formula & space group & case & theory & remark & result & experiment \\
\hline
CoMo & Pm$\bar{3}$m, cubic & - & revTPSS & - & ΔH$_f$ 0.24 eV per atom & - \\
SrCrB3O7 & Cmme & - & r2SCAN & - & magnetic moment per atom 0.25 μB per atom & - \\
Sn$_2$GeSi$_5$ & P3m1, trigonal & - & SevenNet-l3i5 (machine-learned potential) & without LO-TO splitting & highest optical phonon frequency at Γ 401 cm⁻¹ & - \\
GeSi$_3$ & Fmm2, orthorhombic & -1.5% [001] uniaxial strain, lateral dimensions fixed & HSE06 & - & calculated direct band gap 0.713 eV & - \\
Mn$_3$Ru$_3$AsP$_2$ & P$\bar{6}$2m, hexagonal & - & PBE & - & density 8.023 g cm⁻³; nearest-neighbor distance averaged over all atoms 2.436 Å; a-axis lattice constant 6.282 Å; cell parameter along the c axis 3.663 Å; mean bond length between the Ru site and its 12 nearest neighbours 2.716 Å & - \\
TiMoN2 & P-3m1 & +0.5% biaxial strain in the (0001) plane & PET-OMat-S (machine-learned potential) & - & strain energy 0.714 meV/atom; mean in-plane stress (negative in compression) 2.321 GPa & - \\
Cu2NbN2Br & P-6m2 & +4.5% biaxial strain in the (10-10) plane & LDA & - & cell parameter along the c axis 9.548 Å; density 6.841 g cm⁻³; nearest-neighbor distance averaged over all atoms 2.113 Å; shortest Br–neighbor distance in the first coordination shell 2.517 Å; first-shell Br bond distance (max.) 2.517 Å; perpendicular strain ε$_⊥$ along the (10$\bar{1}$0) normal -2.842 % & - \\
K$_2$TaVO$_6$ & P4/mmm, tetragonal & - & HSE03 & - & calculated electronic band gap 0.75 eV & - \\
YSn$_3$ & Fm$\bar{3}$m, cubic & - & PW91 & - & volume per atom 28.0 Å3/atom & - \\
TaNbP$_2$ & Imm2, orthorhombic & - & PBE & - & B$_0$ 197 GPa & - \\
α-lithium oxide & - & at a pressure of 4.5 GPa & HSE06@PBE & - & calculated electronic band gap 6.78 eV & Li2O (Fm-3m) at ambient pressure: band gap 8.0 eV \\
Zn$_5$S$_4$Se & R3m, rhombohedral & under uniaxial strain of -1% in the [0001] direction & PET-OMat-S (machine-learned potential) & - & strain energy 0.770 meV/atom; uniaxial stress σ (positive in tension) -1.156 GPa & - \\